C24H28O11S2 (space group C2) by HSE06 hybrid DFT -> calculated least direct gap 5.24 eV, calculated band gap with spin-orbit coupling 5.12 eV
In3IBrCl (space group P2_1/m, monoclinic) by r²SCAN+rVV10 -> calculated least direct gap 1.89 eV, calculated band gap with spin-orbit coupling 1.43 eV
ordered KIn0.5Ga0.5Br2 (space group P2/m, monoclinic) by HSE06 hybrid DFT -> calculated least direct gap 3.35 eV, calculated band gap with spin-orbit coupling 3.29 eV
hexagonal lanthanum chloride by HSE06 hybrid DFT -> calculated least direct gap 5.77 eV, calculated band gap with spin-orbit coupling 5.70 eV; vs experiment: band gap = 7.0 eV
Na3Tm2ScSe6 (space group C2/m, monoclinic) by HSE06 hybrid DFT (remark: 4f levels left out) -> calculated least direct gap 3.11 eV
Ho2SiI2 (space group R-3m, rhombohedral) by HSE06 hybrid DFT (remark: 4f levels left out) -> calculated least direct gap 0.83 eV
Rb2ReI4Br2 (space group C2/m, monoclinic) by HSE06 hybrid DFT -> calculated least direct gap 2.27 eV
La2AcGaN4 (space group Cmcm, orthorhombic) by HSE06 hybrid DFT -> calculated least direct gap 1.61 eV, calculated band gap with spin-orbit coupling 1.13 eV, calculated least direct gap with spin-orbit coupling 1.57 eV
BaGa2Br6 (space group R3, rhombohedral) by HSE06 hybrid DFT -> calculated least direct gap 4.21 eV, calculated band gap with spin-orbit coupling 4.18 eV
SrCrO(AsO4) (space group C2/c) by HSE06 hybrid DFT -> calculated least direct gap 3.41 eV
LiSrAlSb2 (space group P3m1, trigonal) by HSE06 hybrid DFT -> calculated least direct gap 0.44 eV, calculated band gap with spin-orbit coupling 0.22 eV, calculated least direct gap with spin-orbit coupling 0.22 eV
NiNpMoO6 (space group P-31c, trigonal) by r²SCAN+U -> calculated least direct gap 0.90 eV, calculated band gap with spin-orbit coupling 0.76 eV
Cs2PdCdH6 (space group Fm-3m, cubic) by r2SCAN meta-GGA -> calculated least direct gap 1.66 eV
TlCaBr3 (space group Cmcm) by HSE06 hybrid DFT -> calculated least direct gap 4.69 eV, calculated band gap with spin-orbit coupling 4.28 eV, calculated least direct gap with spin-orbit coupling 4.43 eV
NaMnVCl6 (space group P-31c, trigonal) by r²SCAN+U -> calculated least direct gap 1.36 eV
Na2MgNiF6 (space group P2_1/c, monoclinic) by HSE06 hybrid DFT -> calculated least direct gap 6.60 eV